Computed values

Sc3C (space group R-3m), (11-20) surface, 9.8 Å film by r2SCAN meta-GGA -> WF 3.0 eV
(11-20)-oriented trigonal SrYPt2P2 surface (space group P-3m1, trigonal), 6.1-Å-thick slab by HSE06 hybrid DFT -> WF 4.1 eV
(110)-oriented tetragonal V4MoIr5 surface (space group P4/mmm, tetragonal), 7.7-Å-thick slab by DFT (PBEsol) -> WF 4.9 eV
(100)-oriented monoclinic SrPdIn4 surface (space group P21/m, monoclinic), 13.2-Å-thick slab by HSE06 hybrid DFT -> WF 3.5 eV
(100)-oriented tetragonal WTi3C4 surface (space group I4/mmm, tetragonal), 6.4-Å-thick slab by r2SCAN meta-GGA -> WF 3.7 eV
Ti3Zn2Ga (space group P4/mmm), (110) surface, 7.9 Å film by r2SCAN meta-GGA -> WF 4.0 eV
(111)-oriented body-centered cubic V surface, 3.4-Å-thick slab by r2SCAN+D3(BJ) -> WF 4.2 eV [expt.: V (Im-3m): work function = 4.3 eV]
(10-10)-oriented NiAs-type PdTe surface, 14.4-Å-thick slab by HSE03 -> WF 5.0 eV
(110)-oriented cubic Ti2MoCu surface (space group Fm-3m, cubic), 6.5-Å-thick slab by r2SCAN meta-GGA -> WF 4.3 eV
(100)-oriented monoclinic Ag2In3 surface (space group C2/m, monoclinic), 9.0-Å-thick slab by DFT (PBEsol) (remark: doubtful: the k-mesh, or the interpolation on it, may be too coarse) -> WF 4.2 eV
(100)-oriented orthorhombic SrFe2NAs surface (space group Cmcm, orthorhombic), 7.7-Å-thick slab by HSE12s (remark: doubtful: this k-mesh is coarse for a metal) -> WF 3.3 eV
(100)-oriented tetragonal TaNbSn surface (space group I4mm, tetragonal), 12.3-Å-thick slab by HSE06 hybrid DFT -> WF 3.9 eV
(10-11)-oriented hexagonal ZrFe6Ge6 surface (space group P6/mmm, hexagonal), 7.6-Å-thick slab by r2SCAN meta-GGA (remark: not the ground state; doubtful) -> WF 4.6 eV
Ba2AuCu, film with its surfaces parallel to the (11-20) planes, ~9 Å thick by SCAN+rVV10 -> WF 2.6 eV
(010)-oriented orthorhombic Mg8Au3Sn2 surface (space group Cmmm, orthorhombic), 13.7-Å-thick slab by optB88-vdW -> WF 4.4 eV
(100)-oriented tetragonal YRh2GaSi surface (space group P4/nmm, tetragonal), 6.1-Å-thick slab by HSE06 hybrid DFT -> WF 4.1 eV
(010)-oriented monoclinic AuCuF6 surface (space group P21/c, monoclinic), 11.0-Å-thick slab by vdW-DF2 -> WF 9.0 eV
(100)-oriented tetragonal PdZn8 surface (space group I4/mmm, tetragonal), 8.1-Å-thick slab by BEEF-vdW -> WF 4.2 eV
Ag2Cu3In (space group Cm), (010) surface, 6.1 Å film by optB88-vdW -> WF 4.2 eV
(11-20)-oriented rhombohedral Sr2RhZn surface (space group R3m, rhombohedral), 4.3-Å-thick slab by BLYP (remark: doubtful) -> WF 1.4 eV
(110)-oriented L10 CoNi surface, 5.1-Å-thick slab by WC -> WF 4.7 eV
(010)-oriented orthorhombic Ni5Ge surface (space group Cmmm, orthorhombic), 20.7-Å-thick slab by r2SCAN meta-GGA (remark: doubtful) -> WF 4.9 eV
ZrMnPt2, (100) film, about 8 Å thick, with Ti for the outermost Mn by DFT (PBEsol) (remark: doubtful) -> WF 4.2 eV
Sc2GaSn3 (space group I41/amd), (001) surface, 22.6 Å film by HISS -> WF 4.1 eV
(010)-oriented monoclinic Zr2TiN2 surface (space group C2/m, monoclinic), 6.9-Å-thick slab by r2SCAN+SOC -> WF 3.4 eV
(100)-oriented tetragonal Mg3Ru surface (space group I4/mmm, tetragonal), 8.2-Å-thick slab by HSE06 hybrid DFT -> WF 3.4 eV
(100)-oriented tetragonal Co2AgCu surface (space group I4/mmm, tetragonal), 7.1-Å-thick slab by HISS -> WF 4.0 eV
MnFe2Ni3 (space group C2/m), (100) surface, 11.1 Å film by DFT-LDA -> WF 4.2 eV
Sc5GeS4, film with its surfaces parallel to the (110) planes, roughly 12 Å in thickness, corresponding to a {210} face of the cubic parent by HSEsol+SOC -> WF 2.5 eV
LaPtPdIn (space group R3m), (11-20) surface, 6.9 Å film by rev-vdW-DF2 -> WF 3.7 eV
ScTiIr (space group Pnma), (100) surface, 9.7 Å film by DFT (PBEsol) -> WF 3.0 eV
(100)-oriented β-MoGe2 surface (space group I4/mmm, tetragonal), 9.9-Å-thick slab by DFT-LDA -> WF 4.9 eV